PET-OMat-S (machine-learned potential) predicts that Sn6SSe4Te [P3m1] has a Hill shear modulus of 12.34 GPa, an E_VRH of 32.73 GPa, an elastic stiffness c11 of 66.18 GPa, an elastic stiffness c12 of 21.46 GPa, an elastic stiffness c13 of 24.61 GPa and an elastic stiffness c33 of 30.26 GPa. PET-OMat-S (machine-learned potential) gives Ca2Sb2O7 [P-1, no. 2] a Hill shear modulus of 30.06 GPa, an E_VRH of 79.48 GPa, a polycrystalline Poisson's ratio ν (Hill average) of 0.322, a longitudinal sound velocity vl (polycrystalline) of 5.197 km s⁻¹, an aggregate shear-wave velocity VS of 2.664 km s⁻¹ and a θD from the mean sound velocity of 356.1 K. MACE-MPA-0 (machine-learned potential) gives AlPbO3 [P-31m, no. 162] a Hill shear modulus of 18.41 GPa, an E_VRH of 45.47 GPa, an elastic stiffness c11 of 139.5 GPa, an elastic stiffness c12 of 36.68 GPa, an elastic stiffness c13 of 0.32 GPa and an elastic stiffness c33 of 19.06 GPa. MACE-MPA-0 (machine-learned potential) gives ordered BaSn0.25Ge0.75O3 [P1, no. 1] a Hill shear modulus of 21.51 GPa, an E_VRH of 56.05 GPa, a highest Γ-point phonon frequency of the simulation cell of 733.0 1/cm, an enthalpy of mixing ΔH_mix from the P212121 end members BaGeO3 and BaSnO3 of 11.04 meV per atom, a polycrystalline Poisson's ratio ν (Hill average) of 0.303 and a longitudinal sound velocity vl (polycrystalline) of 3.929 km s⁻¹. Stillinger-Weber (force field) predicts that ZnCdHgSe2Te [Cm] has a Hill shear modulus of 21.95 GPa, an E_VRH of 57.83 GPa, a highest Γ-point phonon frequency of the simulation cell of 301.1 1/cm, an enthalpy of mixing ΔH_mix from the P3m1 end members Cd2HgSe2Te and Zn2HgSe2Te of 5.270 meV per atom, a polycrystalline Poisson's ratio ν (Hill average) of 0.318 and a longitudinal sound velocity vl (polycrystalline) of 3.518 km s⁻¹. r2SCAN predicts that cubic CaF2 (initially fluorite-type) has a Hill shear modulus of 44.91 GPa, an E_VRH of 115.7 GPa, an elastic stiffness c11 of 171.3 GPa, an elastic stiffness c12 of 50.58 GPa and an elastic stiffness c44 of 36.79 GPa. Experiment gives CaF2 (Fm-3m) a shear modulus of 42.5 GPa (fluorite), a Young's modulus of 110 GPa, a C11 of 165 GPa (293 K), a C12 of 44.8 GPa (fluorite, single crystal, 298 K) and a C44 of 33.78 GPa. BEEF-vdW predicts that CsKAgSb [P21/m, no. 11] has a Hill shear modulus of 7.12 GPa, an E_VRH of 18.35 GPa, a polycrystalline Poisson's ratio ν (Hill average) of 0.289, a longitudinal sound velocity vl (polycrystalline) of 2.420 km s⁻¹ and an aggregate shear-wave velocity VS of 1.317 km s⁻¹. PET-OMat-S (machine-learned potential) predicts that PdCuIn2 [P4/mmm, no. 123] has a Hill shear modulus of 20.77 GPa, an E_VRH of 57.93 GPa, an elastic stiffness c11 of 105.9 GPa, an elastic stiffness c12 of 85.85 GPa, an elastic stiffness c13 of 80.58 GPa and an elastic stiffness c33 of 117.7 GPa. PET-OMat-S (machine-learned potential) gives LuTl2InCl6 [R3] a Hill shear modulus of 4.07 GPa, an E_VRH of 11.16 GPa, an elastic stiffness c11 of 24.63 GPa, an elastic stiffness c12 of 17.23 GPa, an elastic stiffness c13 of 11.87 GPa and an elastic stiffness c33 of 13.14 GPa. PET-OMat-S (machine-learned potential) gives Ti2Ta2N3 [I4/mmm] a Hill shear modulus of 157.8 GPa, an E_VRH of 397.8 GPa, an elastic stiffness c11 of 517.0 GPa, an elastic stiffness c12 of 131.1 GPa, an elastic stiffness c13 of 146.0 GPa and an elastic stiffness c33 of 622.2 GPa. PBEsol gives KRbLaBiSe4 [P2/m] a Hill shear modulus of 19.40 GPa, an E_VRH of 49.09 GPa, a highest Γ-point phonon frequency of the simulation cell of 166.1 1/cm, an enthalpy of mixing ΔH_mix from the P2/m end members Rb2LaBiSe4 and K2LaBiSe4 of 5.471 meV per atom, a polycrystalline Poisson's ratio ν (Hill average) of 0.265 and a longitudinal sound velocity vl (polycrystalline) of 3.419 km s⁻¹. PBEsol gives Pb3Sn2SeTe4 [R-3m, no. 166] a Hill shear modulus of 29.28 GPa, an E_VRH of 72.81 GPa, an elastic stiffness c11 of 84.91 GPa, an elastic stiffness c12 of 20.81 GPa and an elastic stiffness c13 of 36.28 GPa. PBEsol gives Rb2MgI4 [I4/mmm] a Hill shear modulus of 5.42 GPa, an E_VRH of 14.40 GPa, an elastic stiffness c11 of 27.30 GPa, an elastic stiffness c12 of 5.45 GPa and an elastic stiffness c13 of 8.53 GPa. PBEsol gives BeO [Pm-3n, no. 223] a Hill shear modulus of 90.58 GPa, an E_VRH of 231.4 GPa, an elastic stiffness c11 of 386.1 GPa, an elastic stiffness c12 of 66.70 GPa and an elastic stiffness c44 of 60.79 GPa. Experimentally, BeO (P63mc) has a Young's modulus of 345 GPa (ceramic, 99.5% pure). Experimentally, BeO (bromellite, P63mc) has a shear modulus of 162 GPa (298 K). MACE-MPA-0 (machine-learned potential) predicts that ScBi2InO6 [R3, no. 146] has a Hill shear modulus of 37.07 GPa, an E_VRH of 96.90 GPa, an elastic stiffness c11 of 163.8 GPa, an elastic stiffness c12 of 87.79 GPa, an elastic stiffness c13 of 39.63 GPa and an elastic stiffness c33 of 118.1 GPa. MACE-MPA-0 (machine-learned potential) gives Ir3Au [R-3m, no. 166] a Hill shear modulus of 99.14 GPa, an E_VRH of 266.4 GPa, an elastic stiffness c11 of 514.7 GPa, an elastic stiffness c12 of 223.2 GPa, an elastic stiffness c13 of 173.1 GPa and an elastic stiffness c33 of 412.8 GPa. MACE-MPA-0 (machine-learned potential) predicts that Mg4SO3 [Amm2] has a Hill shear modulus of 24.64 GPa, an E_VRH of 66.33 GPa, a highest Γ-point phonon frequency of the simulation cell of 512.1 1/cm, an enthalpy of mixing ΔH_mix from the P42/mnm end members MgS and MgO of 142.7 meV per atom, a polycrystalline Poisson's ratio ν (Hill average) of 0.346 and a longitudinal sound velocity vl (polycrystalline) of 6.545 km s⁻¹. MACE-MPA-0 (machine-learned potential) predicts that Cu2SnSTe2 [Cmc21, no. 36] has a Hill shear modulus of 13.13 GPa, an E_VRH of 35.62 GPa, a highest Γ-point phonon frequency of the simulation cell of 257.8 1/cm, a polycrystalline Poisson's ratio ν (Hill average) of 0.357, a longitudinal sound velocity vl (polycrystalline) of 3.248 km s⁻¹ and an aggregate shear-wave velocity VS of 1.532 km s⁻¹. SevenNet-l3i5 (machine-learned potential) predicts that La2PtRhP2 [P-6m2, no. 187] has a Hill shear modulus of 29.89 GPa, an E_VRH of 82.41 GPa, an elastic stiffness c11 of 183.4 GPa, an elastic stiffness c12 of 137.6 GPa, an elastic stiffness c13 of 74.34 GPa and an elastic stiffness c33 of 128.1 GPa. PET-OMat-S (machine-learned potential) predicts that ScZrRuFe [F-43m] has a Hill shear modulus of 60.82 GPa, an E_VRH of 159.6 GPa, an elastic stiffness c11 of 254.2 GPa, an elastic stiffness c12 of 85.04 GPa, an elastic stiffness c44 of 48.65 GPa and a polycrystalline Poisson's ratio ν (Hill average) of 0.312. PET-MAD-S 1.6+D3(BJ) (machine-learned potential) gives Cs2SrH4 [I4/mmm, no. 139] a Hill shear modulus of 11.86 GPa, an E_VRH of 28.30 GPa, an elastic stiffness c11 of 39.76 GPa, an elastic stiffness c12 of 3.12 GPa, an elastic stiffness c13 of 5.14 GPa and an elastic stiffness c33 of 32.09 GPa. PET-OMat-S+D3(BJ) (machine-learned potential) gives SrMgAsI [R-3m, no. 166] a Hill shear modulus of 15.22 GPa, an E_VRH of 38.25 GPa, an elastic stiffness c11 of 58.47 GPa, an elastic stiffness c12 of 15.37 GPa, an elastic stiffness c13 of 13.87 GPa and an elastic stiffness c33 of 37.93 GPa. PET-MAD-S 1.6 (machine-learned potential) predicts that Y2Au2Zn [Cmmm, no. 65] has a Hill shear modulus of 29.86 GPa, an E_VRH of 79.44 GPa, a polycrystalline Poisson's ratio ν (Hill average) of 0.330, a longitudinal sound velocity vl (polycrystalline) of 3.533 km s⁻¹, an aggregate shear-wave velocity VS of 1.780 km s⁻¹ and a θD from the mean sound velocity of 210.6 K. PET-MAD-S 1.6 (machine-learned potential) predicts that Rb2LiOCl [P4/mmm] has a Hill shear modulus of 15.86 GPa, an E_VRH of 40.24 GPa, an elastic stiffness c11 of 59.90 GPa, an elastic stiffness c12 of 13.72 GPa, an elastic stiffness c13 of 7.43 GPa and an elastic stiffness c33 of 86.11 GPa. MACE-MPA-0 (machine-learned potential) gives ordered Cu2SnSTe1.5Se0.5 [P1, no. 1] a Hill shear modulus of 14.34 GPa, an E_VRH of 38.82 GPa, a highest Γ-point phonon frequency of the simulation cell of 264.6 1/cm, an enthalpy of mixing ΔH_mix from the Cmc21 end members Cu2SnSSe2 and Cu2SnSTe2 of 3.476 meV per atom, a polycrystalline Poisson's ratio ν (Hill average) of 0.353 and a longitudinal sound velocity vl (polycrystalline) of 3.378 km s⁻¹. PET-OMat-S (machine-learned potential) predicts that TlAlPAs [Cm, no. 8] has a Hill shear modulus of 29.87 GPa, an E_VRH of 76.03 GPa, a polycrystalline Poisson's ratio ν (Hill average) of 0.273, a longitudinal sound velocity vl (polycrystalline) of 4.190 km s⁻¹, an aggregate shear-wave velocity VS of 2.343 km s⁻¹ and a θD from the mean sound velocity of 263.0 K. PET-OMAD-S (machine-learned potential) predicts that Ga5N3P2 [R-3m, no. 166] has a Hill shear modulus of 54.61 GPa, an E_VRH of 145.8 GPa, an elastic stiffness c11 of 206.9 GPa, an elastic stiffness c12 of 139.5 GPa, an elastic stiffness c13 of 90.33 GPa and an elastic stiffness c33 of 269.6 GPa. SOGGA predicts that Cd2Sn2BiAs3 [C2] has a Hill shear modulus of 19.36 GPa, an E_VRH of 51.12 GPa, a polycrystalline Poisson's ratio ν (Hill average) of 0.320, a longitudinal sound velocity vl (polycrystalline) of 3.417 km s⁻¹, an aggregate shear-wave velocity VS of 1.758 km s⁻¹ and a θD from the mean sound velocity of 189.3 K. MACE-MPA-0+D3(BJ) (machine-learned potential) predicts that ordered CaOBr0.25Cl0.75 [Cm, no. 8] has a Hill shear modulus of 14.51 GPa, an E_VRH of 36.65 GPa, a highest Γ-point phonon frequency of the simulation cell of 946.1 1/cm, an enthalpy of mixing ΔH_mix from the C2/m end members CaOCl and CaOBr of 1.698 meV per atom and a polycrystalline Poisson's ratio ν (Hill average) of 0.263. LDA predicts that ilmenite-type CaPbO3 has a Hill shear modulus of 52.64 GPa, an E_VRH of 138.2 GPa, an elastic stiffness c11 of 223.3 GPa, an elastic stiffness c12 of 115.8 GPa and an elastic stiffness c13 of 76.17 GPa. r2SCAN predicts that CaBeSe2 [Cm, no. 8] has a Hill shear modulus of 16.00 GPa, an E_VRH of 43.25 GPa, a polycrystalline Poisson's ratio ν (Hill average) of 0.351, a longitudinal sound velocity vl (polycrystalline) of 4.346 km s⁻¹ and an aggregate shear-wave velocity VS of 2.080 km s⁻¹. MACE-MPA-0 (machine-learned potential) predicts that CuAl5 [C2/m, no. 12] has a Hill shear modulus of 21.74 GPa, an E_VRH of 60.00 GPa, a polycrystalline Poisson's ratio ν (Hill average) of 0.380, a longitudinal sound velocity vl (polycrystalline) of 5.644 km s⁻¹, an aggregate shear-wave velocity VS of 2.481 km s⁻¹ and a θD from the mean sound velocity of 334.1 K.